Simulation summary

At the GGA-PBE level, Ba2Au3Sc3O8 (R32) shows a computed VBM–CBM gap of 0.38 eV.
At the HSE level, ordered Sn0.75Si0.25Se2 (#47) shows a computed VBM–CBM gap of 0.00 eV.
At the GGA-PBE level, PbSi2C3 (#44) ([010] axis strained uniaxially by +0.8%) shows a computed VBM–CBM gap of 0.72 eV.
At the r²SCAN level, ordered Sn0.25Ge0.5Si0.25 (#8) ([100] axis strained by +3%, remaining dimensions unchanged) shows a computed VBM–CBM gap of 0.00 eV.
At the vdW-DF level, ordered SnS0.25Se0.75 (#123) (at the lattice parameters of Pb4SSe3) shows a computed VBM–CBM gap of 0.23 eV. When unstrained SnS0.25Se0.75 (alloy, Pnma) is measured, the band gap is 0.94 eV (300 K).
According to LDA, MgCdSn2O4 (#99) has a computed VBM–CBM gap of 0.69 eV.
At the GW (G0W0 from PBE) level, zinc-blende ZnS (F-43m) shows a computed VBM–CBM gap of 3.13 eV. When it is measured, the band gap is 3.84 eV (β, zincblende).
At the GW (G0W0 from PBE) level, GeSi7 (P-43m) shows a computed VBM–CBM gap of 0.84 eV.
At the AM05 level, BaSr2MgGe2O8 (P-3m1) shows a computed VBM–CBM gap of 3.71 eV.
At the HSE06@PBE level, α-Si3N4 (P31c) shows a computed VBM–CBM gap of 6.13 eV. As measured, Si3N4 (P31c) has an optical gap of 5.6 eV (powder, diffuse reflectance edge).
According to HSEsol, HfTiO4 (P21/c) has a computed VBM–CBM gap of 3.71 eV. Experiment gives HfTiO4 (orthorhombic, Pbcn) an optical gap of 3.42 eV (film, annealed, indirect allowed transition, XPS Hf:Ti 0.38:0.62, optical absorption).
According to PBE0@PBE, ordered InSe0.75S0.25 (#156) ((0001) in-plane biaxial strain of +1.2%) has a computed VBM–CBM gap of 1.32 eV.